Calculated properties

hexagonal Pt₂Si
functional: r²SCAN
formation energy: -0.65 eV/atom
measured: Pt2Si (I4/mmm): formation enthalpy -190 kJ/mol (298.15 K, calorimetry)

CdSeTe₃Zn₃ [Pmm2]
functional: GGA-PBEsol
calculated band gap: 0.69 eV

Y3N2 [R-3m]
functional: GGA-PBEsol
volume: 18.0 Å³/atom

Y2IrNi3 [R-3m]
functional: TM
formation energy: -0.50 eV/atom